## HgTe [F-43m]
r2SCAN results
V/N: 35.6 Å³ per atom
measured: volume 33.70 Å³/atom (diffraction)

## Cd2Sn2P3Sb [C2], +3% biaxial strain in the (010) plane
PET-OMat-S (machine-learned potential) results
V/N: 29.2 Å³ per atom

## Al<sub>2</sub>Ge<sub>2</sub>Se<sub>3</sub>S [No. 42]
LDA results
V/N: 21.4 Å³ per atom

## In<sub>4</sub>AlPSb<sub>4</sub> [No. 119]
PBEsol results
V/N: 31.5 Å³ per atom

## Zn<sub>2</sub>SSe [No. 156], +2.25% uniaxial strain along [0001]
Stillinger-Weber (force field) results
V/N: 21.6 Å³ per atom

## titanium (Ti) [No. 191], -0.75% uniaxial strain along [0001]
LDA results
V/N: 15.9 Å³ per atom
measured: unstrained Ti (P63/mmc): volume 17.66 Å³/atom (diffraction)

## Sc<sub>2</sub>CoAg [No. 123]
HSE06 results
V/N: 18.4 Å³ per atom

## Ag2TaPO6 [P-1]
r2SCAN results
V/N: 13.6 Å³ per atom

## Mo<sub>3</sub>AsP<sub>2</sub> [No. 155]
LDA results
V/N: 14.5 Å³ per atom

## 1T-PdSe2 [P-3m1], -1% uniaxial strain along [0001]
rev-vdW-DF2 results
V/N: 20.4 Å³ per atom
measured: unstrained PdSe2 (Pbca): volume 21.20 Å³/atom (diffraction)

## IrTaO4 [I41md]
SevenNet-l3i5 (machine-learned potential) results
V/N: 11.7 Å³ per atom

## SrLa<sub>2</sub>YRu [No. 123]
MACE-MPA-0 (machine-learned potential) results
V/N: 35.9 Å³ per atom

## Cd<sub>2</sub>Sn<sub>2</sub>As<sub>2</sub>BiSb [No. 5], at 1 GPa
PBEsol results
V/N: 30.9 Å³ per atom

## CdMg<sub>3</sub>S<sub>4</sub> [No. 166]
HSE06 results
V/N: 18.2 Å³ per atom

## Bi<sub>2</sub>ScAlO<sub>6</sub> [No. 146]
r2SCAN results
V/N: 12.4 Å³ per atom

## yttrium(III) selenide (Y<sub>2</sub>Se<sub>3</sub>) [No. 12], -3% biaxial strain in the (001) plane
PET-OMat-S (machine-learned potential) results
V/N: 28.0 Å³ per atom

## In<sub>2</sub>Ga<sub>2</sub>P<sub>2</sub>SbAs [No. 3]
N12 results
V/N: 25.1 Å³ per atom

## HfVBr<sub>6</sub> [No. 162]
rVV10 results
V/N: 29.7 Å³ per atom

## CdHg<sub>2</sub>Zn<sub>3</sub>Te<sub>6</sub> [No. 156]
PET-MAD-S 1.6+D3(BJ) (machine-learned potential) results
V/N: 31.3 Å³ per atom

## hexagonal K3Bi [P63/mmc]
PET-OMAD-S (machine-learned potential) results
V/N: 44.0 Å³ per atom
measured: volume 45.17 Å³/atom (diffraction)

## AgNiTe<sub>2</sub> [No. 166]
AM05 results
V/N: 20.7 Å³ per atom

## KLu<sub>2</sub>NbO<sub>6</sub> [No. 146]
MACE-MPA-0 (machine-learned potential) results
V/N: 14.4 Å³ per atom

## In3Ga3SeS2Te3 [P1]
LDA results
V/N: 26.3 Å³ per atom

## MgCdSeTe [No. 160]
PET-MAD-S 1.6 (machine-learned potential) results
V/N: 30.8 Å³ per atom

## I<sub>2</sub>Br [No. 5]
rVV10 results
V/N: 39.4 Å³ per atom

## Cs<sub>3</sub>AuCl<sub>2</sub> [No. 139]
MACE-MPA-0 (machine-learned potential) results
V/N: 45.2 Å³ per atom

## Ti<sub>3</sub>RuAl<sub>3</sub>Sn<sub>2</sub> [No. 189]
PBEsol results
V/N: 17.5 Å³ per atom

## In<sub>2</sub>AlGaSe<sub>4</sub> [No. 1]
HSE06 results
V/N: 28.6 Å³ per atom

## Sn<sub>4</sub>GeSeTe<sub>4</sub> [No. 160]
r2SCAN+rVV10 results
V/N: 30.1 Å³ per atom

## Mo2SeTe3 [Pm]
r2SCAN+rVV10 results
V/N: 25.2 Å³ per atom

## Zn6S5Se [C2/m]
BEEF-vdW results
V/N: 17.5 Å³ per atom

## BaInO<sub>3</sub> [No. 221]
HSE06 results
V/N: 14.8 Å³ per atom